DFT results

| Formula | Space group | System | experiment | Theory | Result |
|---|---|---|---|---|---|
| LaAsF | Cmce | - | - | HSE06 | calculated lowest direct bandgap 0.56 eV |
| ZnMg2S3 | Cmc2_1, orthorhombic | - | - | r²SCAN | E_form -1.4 eV/atom |
| antiperovskite AuCa3N | - | - | volume = 22.42 Å³/atom (diffraction) | PBEsol | volume 22 Å^3/atom |
| Tl2Si2O5 | Fm-3m, cubic | - | - | HSE06 | calculated lowest direct bandgap 4.03 eV; density ρ 4.72 g/cm³; energy above the convex hull of competing phases -19 meV/atom |
| Al9Cu2Co3 | P6_3/mmc, hexagonal | - | - | r²SCAN | net magnetization 0.0 μ_B/atom |
| FeF3 | P6_322, hexagonal | wavelength: 193 | FeF3 (rhombohedral, R-3c): refractive index = 1.54 (single crystal, at 525 nm) | HSE06 with independent particles, at long wavelengths | long-wavelength refractive index (HSE06-IPA) 1.59; HSE06 independent-particle birefringence in the long-wavelength limit 0.028 |
| Mg3B5C | P-6m2 | spin-orbit: if heavy | - | r²SCAN | r2SCAN logarithmically averaged phonon energy ħω_log, with the spin-orbit coupling correction if any 65.7 meV; r2SCAN superconducting coherence length in the clean limit, including any spin-orbit correction 166 nm; λ⟨ω²⟩ (r2SCAN, with any SOC correction) 2726 meV² |
| Hf2Mo3Si | P63/mmc | (11-20) surface | - | r²SCAN | surface energy 2.5 J m⁻² |
| Sn3InAs | Imm2, orthorhombic | - | - | r2SCAN, with independent particles | optical constant k of the film at 365 nm 2.64; n (film, λ = 365 nm) 3.61 |
| Zr7B2N6 | P-3m1 | (10-13) surface | - | r²SCAN | electron work function 2.5 eV |
| In4Te2S | Pnnm, orthorhombic | temperature: 600, bands: hse06, carriers: holes, doping: 19 | - | phonons at Γ and the response to a field (r2SCAN+rVV10) | relative permittivity ε_r (static, AMSET input) 30.3; effective energy of the polar optical phonons 13 meV |
| Hf2N2Te | P6_3/mmc, hexagonal | no spin | - | r²SCAN | density ρ 10.43 g/cm³; E_coh per atom 6.55 eV/atom; DOS at E_F 0.071 per eV per atom |